DFT results

Ba$_4$P$_2$O (space group Cmce) (biaxially strained by +1% in the (001) plane) was studied in r2SCAN, where its volume equals 32 Å³ per atom.
Within HSE06, Sc$_2$ZnAl$_3$ intermetallic (space group R$\bar{3}$m) is found to have a volume of 18 Å³ per atom.
Rb2SeCl4IBr (space group I4mm) (-1.2% biaxial strain in the (110) plane) was studied in PBEsol+D3(BJ), where its volume equals 28 Å³ per atom.
NiGaAs (space group F-43m) was studied in OFR2, where its formation energy equals -0.3 eV per atom.
Sn$_3$Se$_2$I$_2$ (space group C2/m) was studied in r2SCAN+rVV10 (remark: without LO-TO splitting), where its highest zone-center phonon equals 157 cm⁻¹.
InAl2B2N5 (space group Imm2) (-1.5% uniaxial strain along [001]) was studied in r2SCAN, where its energy relative to the unstrained cell equals 2.268 meV/atom and its uniaxial stress, positive in tension equals -5.188 GPa.
Ga$_2$Al$_2$N$_3$Sb (space group Cmm2) was studied in PBEsol, where its formation energy equals -0.3 eV per atom.
HfVGe$_4$ (hafnium vanadium germanide) (space group C2/m) was studied in PBEsol, where its bulk modulus equals 129 GPa.
CsBrI$_2$ (space group R$\bar{3}$m) was studied in vdW-DF-cx, where its elastic constant C33 equals 45.42 GPa, its elastic constant C44 equals 1.98 GPa, its Poisson's ratio (Hill average) equals 0.303, its longitudinal speed of sound in a polycrystal equals 2.010 km/s, its transverse speed of sound in a polycrystal equals 1.068 km/s and its elastic Debye temperature equals 102.1 K.
SrAg2Ga (space group R-3m) (-0.8% uniaxial strain along [1-100]) was studied in HSE06, where its volume equals 25 Å³ per atom.
Within HSE06, La$_2$YO$_3$ (lanthanum yttrium oxide) (space group P$\bar{3}$m1) (biaxially strained by -2.4% in the (0001) plane) is found to have a density of states within about 0.2 eV of the Fermi level of 0.380 states/eV per atom, an energy relative to the unstrained cell of 9.613 meV/atom and a mean in-plane stress, positive in tension of -4.437 GPa.
Within r2SCAN, CuGe$_2$As$_3$ (space group Cm) is found to have a density of states within about 0.4 eV of the Fermi level of 0.109 states/eV per atom.
Mg$_3$Zn$_3$S$_2$Te$_3$Se (space group Cm) (uniaxial strain ε = +2% along [010]) was studied in PBEsol, where its static dielectric constant equals 10.
Within PBEsol, Zr3PdZn2 (space group P4/mmm) (remark: without LO-TO splitting) is found to have a highest zone-center phonon of 192 cm⁻¹.
As measured, unstrained C (diamond, Fd-3m) has a band gap of 5.5 eV (300 K). C (space group Fd$\bar{3}$m) (ε = +2.4% along [111], all other strain components zero) was studied in DD-r2SCANH, where its calculated band gap equals 5.5 eV.
Within PBEsol, 2H-Ag (+4.5% shear, axes [0001] and [11$\bar{2}$0]) is found to have a density of states within about 0.2 eV of the Fermi level of 0.282 states/eV per atom, a mean Fermi velocity of 13.13 10⁵ m/s, an energy relative to the unstrained cell of 2.503 meV/atom and a shear stress of 1.200 GPa.
Ni$_6$In$_2$C (nickel indium carbide) (space group Fm$\bar{3}$m) was studied in PBEsol+DMFT, where its largest lasting moment of a d shell in the paramagnet equals 0.045 μB, its largest instantaneous moment of a d shell equals 1.012 μB and its mass enhancement of the quasiparticles equals 1.341.
HfTaCSb (space group P6$_3$mc) was studied in HISS+SOC, where its volume equals 16 Å³ per atom.
Within r2SCAN, Pb$_2$BiNbO$_6$ (lead bismuth niobium oxide) (space group P4/mmm) is found to have a density of states within about 0.2 eV of the Fermi level of 0.181 states/eV per atom.
Within r2SCAN, WRu (space group Pmma) is found to have a density of states within about 0.2 eV of the Fermi level of 0.997 states/eV per atom, a mean Fermi velocity of 3.911 10⁵ m/s, a Drude plasma energy (mean over directions) of 6.556 eV and a resistivity times mean free path, ρλ (mean over directions) of 6.177 10⁻¹⁶ Ω m².
Within optPBE-vdW, Ga$_3$AlN$_4$ (gallium aluminum nitride) (space group R3m) is found to have a volume of 12 Å³ per atom.
Within SOGGA, Sn$_4$Ge$_7$Pb (space group P3m1) is found to have a volume of 28 Å³ per atom.
Hf$_3$C$_2$O (space group P$\bar{3}$m1) was studied in PBEsol, where its formation energy equals -1.6 eV per atom.
Within GW (G0W0@r2SCAN), Be2Cd2Se3Te (space group Pm) is found to have a calculated smallest direct gap of 1.812 eV.
Within LDA, Ge6SiC (space group P3m1) (+1.5% biaxial strain in the (0001) plane) (remark: without LO-TO splitting) is found to have a highest zone-center phonon of 655 cm⁻¹.
Ni$_6$Te$_3$Se (space group R3) was studied in PBEsol, where its bulk modulus equals 112 GPa.
CdHg$_2$ZnTe$_4$ (cadmium mercury zinc telluride) (space group Amm2) was studied in PBEsol, where its volume equals 33 Å³ per atom.
Pb$_4$S$_2$SeTe (space group C2/m) was studied in PBEsol, where its volume equals 28 Å³ per atom.
CaSnTe$_2$ (calcium tin telluride) (space group P4/mmm) was studied in SevenNet-l3i5 (machine-learned potential), where its shear modulus (Hill average) equals 17.83 GPa, its Young's modulus (Hill average) equals 45.34 GPa, its elastic constant C11 equals 56.77 GPa, its elastic constant C12 equals 32.16 GPa, its elastic constant C13 equals 9.78 GPa and its elastic constant C33 equals 80.27 GPa.
As measured, SnSe2 (P-3m1) has a volume of 25.73 Å³/atom (diffraction). Within PBEsol, SnSe$_2$ (tin selenide) (space group Fdd2) is found to have a volume of 34 Å³ per atom.
C54 TiGe$_2$ (space group Fddd) (biaxially strained by +0.5% in the (001) plane) was studied in r2SCAN (remark: without LO-TO splitting), where its highest zone-center phonon equals 313 cm⁻¹.
Within HSE06, Zr$_2$TiAu intermetallic (space group P4/mmm) (biaxially strained by -1.6% in the (100) plane) is found to have a density of states within about 0.2 eV of the Fermi level of 0.637 states/eV per atom, a mean Fermi velocity of 3.119 10⁵ m/s, an energy relative to the unstrained cell of 6.501 meV/atom and a mean in-plane stress, positive in tension of -3.304 GPa.